Calculated properties

With r2SCAN+rVV10, we obtain for Tb$_{4}$FeCr$_{3}$O$_{12}$ (P2/m) a mean atomic volume of 10.8 Å³/atom.
Calculations on cubic ZnO$_{2}$ with r2SCAN+rVV10 yield a mean atomic volume of 9.5 Å³/atom.
With HSE06, we obtain for double perovskite La$_{2}$MgSnO$_{6}$ a mean atomic volume of 12.9 Å³/atom.
Calculations on V$_{3}$B$_{8}$ (Fmmm) with r2SCAN yield a mean atomic volume of 8.2 Å³/atom.
Calculations on Pd$_{3}$Bi$_{2}$ (P$\bar{6}$m2) with LDA yield a mean atomic volume of 19.8 Å³/atom.
With r2SCAN+U, we obtain for PtWO$_{4}$ (Pnma) a mean atomic volume of 17.5 Å³/atom.
Calculations on CaLaGa4 (P6/mmm) with vdW-DF-cx yield a mean atomic volume of 22.8 Å³/atom.
With r2SCAN+rVV10, we obtain for Ca$_{6}$As$_{2}$Se$_{3}$ (C2/m) a mean atomic volume of 29.1 Å³/atom.
Measurements on ZnP2 (P41212) find a volume of 19.99 Å³/atom (diffraction). With r2SCANh, we obtain for ZnP$_{2}$ (Pna2$_{1}$) a mean atomic volume of 19.7 Å³/atom.
Calculations on La$_{8}$LuSc$_{5}$Al$_{2}$O$_{24}$ (P$\bar{1}$) with r2SCAN yield a mean atomic volume of 12.9 Å³/atom.
With r2SCAN, we obtain for Li$_{2}$LuYFe$_{2}$H$_{12}$ (I$\bar{4}$2d) a mean atomic volume of 7.9 Å³/atom.
Calculations on NaFePtO4 (P2/m) with r2SCAN+U yield a mean atomic volume of 12.5 Å³/atom.
Calculations on InAsSe3 (R3m) with r2SCAN+rVV10 yield a mean atomic volume of 24.2 Å³/atom.
Calculations on AgCu2AsSe4 (I-42m) with HSE06+D3 yield a mean atomic volume of 21.8 Å³/atom.
With r2SCAN+rVV10, we obtain for AgAuAs$_{2}$Te$_{2}$ (P2$_{1}$/c) a mean atomic volume of 25.7 Å³/atom.
In the lab, ZrSiO4 (I41/amd) shows a volume of 10.97 Å³/atom (diffraction). Calculations on ZrSiO$_{4}$ (I4$_{1}$/amd) with r2SCAN yield a mean atomic volume of 10.9 Å³/atom.
Calculations on Nb2Fe4ZnSn (R-3m) with r2SCAN yield a mean atomic volume of 14.4 Å³/atom.
Calculations on Sr$_{4}$Cu$_{2}$O$_{7}$ (C2/m) with r2SCAN+U yield a mean atomic volume of 14.5 Å³/atom.
With r2SCAN+rVV10, we obtain for BaSrErTaO6 (Cm) a mean atomic volume of 14.3 Å³/atom.
With r2SCAN, we obtain for TaNbVIr3Ge3 (Imm2) a mean atomic volume of 17.3 Å³/atom.
Calculations on Hf$_{2}$TiGeO$_{8}$ (I$\bar{4}$) with r2SCAN yield a mean atomic volume of 10.5 Å³/atom.
Calculations on Co3RuSi4 (R3) with r2SCAN yield a mean atomic volume of 11.3 Å³/atom.
With HSE06+D3, we obtain for BS (C2/m) a mean atomic volume of 13.5 Å³/atom.
Calculations on K$_{6}$InO$_{3}$ (C2/m) with r2SCAN+rVV10 yield a mean atomic volume of 36.1 Å³/atom.